First-principles data

Crystal & Space group & Functional & Remark & Conduction-band effective mass [mₑ] & measured \\
\hline
orthorhombic Bi2O2Se & Immm & DFT (r2SCAN) & - & 0.32 & Bi2O2Se (tetragonal anti-ThCr2Si2 type, I4/mmm): electron mass 0.17 m_e (single crystal, in the basal plane, Shubnikov-de Haas) \\
rhombohedral CdPb3S3Se & R3m & r2SCAN+rVV10 & - & 0.67 & - \\
tetragonal ordered Mg0.2Cd0.8Se & I-4m2 & DFT (PBEsol) & - & 0.08 & - \\
cubic NbMnFeSn & F-43m & r2SCAN+SOC & doubtful: the gap is so narrow that the bands may be inverted & 0.36 & - \\
trigonal Sn3PtS3Se5 & P3m1 & hybrid DFT (HSE06) & - & 0.48 & - \\
orthorhombic ordered Ba0.25Ca0.75S & Cmmm & DFT (r2SCAN) & doubtful & 0.44 & - \\
cubic LaAlBr6 & Fm-3m & PBEsol+SOC & - & 0.46 & - \\
trigonal PbHgSSe & P3m1 & TM & doubtful & 0.18 & - \\